TM predicts that intermetallic Ru₇PtNi₂ (P3m1, trigonal) has an average DOS within approximately ±0.2 eV of the Fermi level of 1.060 states/eV per atom.
DFT-HSE06 predicts that intermetallic W₂Ru₇Co (P3m1, trigonal) (remark: doubtful: the cells may be in different spin or electronic states, so their differences needn't come from the stated change) has an average DOS within approximately ±0.2 eV of the Fermi level of 0.647 states/eV per atom, a spin polarization P close to the Fermi level of -5.63 % and a maximum local spin moment of 1.954 μB.
DFT-r2SCAN predicts that intermetallic PtNi₂Ga (I-4m2, tetragonal) has an average DOS within approximately ±0.2 eV of the Fermi level of 1.255 states/eV per atom and a ⟨vF⟩ of 2.194 10⁵ m/s.
AM05 gives the rhodium platinum silicide Rh₄PtSi₂ (R-3m, rhombohedral) (keeping the Rh₄NiSi₂ lattice) an average DOS within approximately ±0.2 eV of the Fermi level of 0.604 states/eV per atom.
DFT-PBEsol gives TaTi5C2 (Pm) an average DOS within approximately ±0.2 eV of the Fermi level of 0.810 states/eV per atom.
DFT-PBEsol gives ZrCoNiZn (F222) (+3% biaxial strain in the (110) plane) (remark: doubtful: it relaxed to a cell whose proportions differ from the given one's by over 8%) an average DOS within approximately ±0.2 eV of the Fermi level of 0.653 states/eV per atom, a ⟨vF⟩ of 3.599 10⁵ m/s, a ΔE vs. the undeformed cell of 8.826 meV atom⁻¹ and an average in-plane stress (σxx + σyy)/2 (tensile > 0) of 4.912 GPa.
AM05 gives intermetallic TiTaRe₃ (Fmm2, orthorhombic) (under 20 GPa pressure) an average DOS within approximately ±0.2 eV of the Fermi level of 0.595 states/eV per atom.
DFT-r2SCAN gives intermetallic Co₃IrNi₄ (P4/mmm, tetragonal) an average DOS within approximately ±0.2 eV of the Fermi level of 0.962 states/eV per atom, a spin polarization P close to the Fermi level of -51.64 % and a maximum local spin moment of 1.980 μB.
DFT-r2SCAN predicts that Sc2SbTe (Pmmn) (on the lattice of Sc2SbSe) has an average DOS within approximately ±0.2 eV of the Fermi level of 0.420 states/eV per atom, a Hill-averaged shear modulus GH of 51.91 GPa, a modulus of elasticity (Hill average) of 133.2 GPa, a VRH Poisson's ratio of 0.282, a polycrystalline longitudinal elastic wave velocity vl of 5.332 km s⁻¹ and a polycrystalline transverse sound velocity of 2.936 km s⁻¹.
DFT (LDA) predicts that NiGeSe2 (P4/nmm) has an average DOS within approximately ±0.2 eV of the Fermi level of 0.429 states/eV per atom.
mBEEF gives TaNi7 (Fm-3m) an average DOS within approximately ±0.2 eV of the Fermi level of 0.788 states/eV per atom, a spin polarization P close to the Fermi level of -81.36 % and a maximum local spin moment of 1.023 μB.
In experiments on MnNi3 (alloy, Pm-3m), the ordered moment is 3.2 μB (for Mn, Neutron diffraction). DFT-r2SCAN gives intermetallic MnNi₃ (Pmmn, orthorhombic) an average DOS within approximately ±0.2 eV of the Fermi level of 0.805 states/eV per atom, a spin polarization P close to the Fermi level of -58.24 % and a maximum local spin moment of 3.526 μB.
mBEEF gives intermetallic MoAl₄ (I4/m, tetragonal) an average DOS within approximately ±0.2 eV of the Fermi level of 0.481 states/eV per atom.
DFT (LDA) predicts that Au₂NiCo₃Mn₂N (Fmm2, orthorhombic) (-2.25% (001) biaxial strain) has an average DOS within approximately ±0.2 eV of the Fermi level of 0.880 states/eV per atom, a spin polarization P close to the Fermi level of -31.49 % and a maximum local spin moment of 2.832 μB.
DFT-HSE06 gives intermetallic Co₄Ni₅Pt (Amm2, orthorhombic) (remark: doubtful: the cells may be in different spin or electronic states, so their differences needn't come from the stated change) an average DOS within approximately ±0.2 eV of the Fermi level of 0.234 states/eV per atom, a spin polarization P close to the Fermi level of -7.39 % and a maximum local spin moment of 2.265 μB.
optB88-vdW gives the cobalt nickel oxide CoNiO₃ (R-3, rhombohedral) an average DOS within approximately ±0.2 eV of the Fermi level of 0.424 states/eV per atom, a spin polarization P close to the Fermi level of 90.48 % and a maximum local spin moment of 0.799 μB.
TM predicts that intermetallic MnCo₇ (P-6m2, hexagonal) has an average DOS within approximately ±0.2 eV of the Fermi level of 1.447 states/eV per atom, a spin polarization P close to the Fermi level of -2.83 % and a maximum local spin moment of 1.710 μB.
LAK gives intermetallic MnPtAl (P6₃/mmc, hexagonal) an average DOS within approximately ±0.2 eV of the Fermi level of 0.302 states/eV per atom, a spin polarization P close to the Fermi level of -2.10 % and a maximum local spin moment of 4.018 μB.
DFT (LDA) gives C54 TiGe2 (Fddd) an average DOS within approximately ±0.2 eV of the Fermi level of 0.359 states/eV per atom.
DFT-PBEsol predicts that the chromium ruthenium molybdenum nitride CrRu₂MoN₄ (P3m1, trigonal) has an average DOS within approximately ±0.2 eV of the Fermi level of 0.664 states/eV per atom.
TM gives the tantalum palladium antimonide TaPd₆Sb (P4/mmm, tetragonal) an average DOS within approximately ±0.2 eV of the Fermi level of 0.583 states/eV per atom.
DFT-HSE06 predicts that Ti₅C₂N₃ (Immm, orthorhombic) (+3% (001) biaxial strain) has an average DOS within approximately ±0.2 eV of the Fermi level of 0.279 states/eV per atom, a ΔE vs. the undeformed cell of 33.55 meV atom⁻¹ and an average in-plane stress (σxx + σyy)/2 (tensile > 0) of 18.01 GPa.
GW (G0W0 from PBE) predicts that alpha-Ta₂C (P-3m1, trigonal) (remark: doubtful: the k-mesh, or the interpolation on it, may be too coarse) has an average DOS within approximately ±0.2 eV of the Fermi level of 0.236 states/eV per atom.
DFT-PBEsol gives intermetallic MoIrCu₂Al₂ (Fmm2, orthorhombic) an average DOS within approximately ±0.2 eV of the Fermi level of 0.567 states/eV per atom.
DFT-HSE06 gives intermetallic Sr₃Pt (P6₃22, hexagonal) (remark: doubtful: the average over energy may be far from the value at the Fermi level itself, and can even change the other way) an average DOS within approximately ±0.2 eV of the Fermi level of 0.480 states/eV per atom.
DFT (LDA) predicts that intermetallic Co₇Sn (Fm-3m, cubic) (+2.4% uniaxial deformation along [110]) has an average DOS within approximately ±0.2 eV of the Fermi level of 1.386 states/eV per atom, a spin polarization P close to the Fermi level of -52.65 %, a maximum local spin moment of 1.549 μB, a magnetocrystalline anisotropy K per atom (K > 0 for an easy axis) of -0.002 meV atom⁻¹, a MAE per unit volume (positive for easy-axis anisotropy) of -0.036 MJ/m³ and an orbital moment m_orb of the most strongly magnetic element of 0.075 μB.
DFT-r2SCAN predicts that intermetallic Zr₂VAu (P4/mmm, tetragonal) has an average DOS within approximately ±0.2 eV of the Fermi level of 1.100 states/eV per atom and a ⟨vF⟩ of 3.153 10⁵ m/s.
DFT-r2SCAN gives the strontium carbide Sr₃C (Cmme, orthorhombic) (under 0.5 GPa pressure) an average DOS within approximately ±0.2 eV of the Fermi level of 0.998 states/eV per atom.
DFT (LDA) gives C15 NbCr2 (Fd-3m) (+2% uniaxial strain along [110], other dimensions held) an average DOS within approximately ±0.2 eV of the Fermi level of 1.238 states/eV per atom.
TPSS gives Fe2Rh5Pt (I4/mmm) (+3% biaxial strain in the (001) plane) an average DOS within approximately ±0.2 eV of the Fermi level of 0.883 states/eV per atom, a spin polarization P close to the Fermi level of 8.09 % and a maximum local spin moment of 3.154 μB.
DFT (LDA) predicts that the chromium cobalt telluride CrCo₃Te₄ (P-43m, cubic) has an average DOS within approximately ±0.2 eV of the Fermi level of 0.989 states/eV per atom, a spin polarization P close to the Fermi level of 29.06 % and a maximum local spin moment of 0.871 μB.
DFT-r2SCAN predicts that Ag2Cd3Sn (C2/m) has an average DOS within approximately ±0.2 eV of the Fermi level of 0.307 states/eV per atom.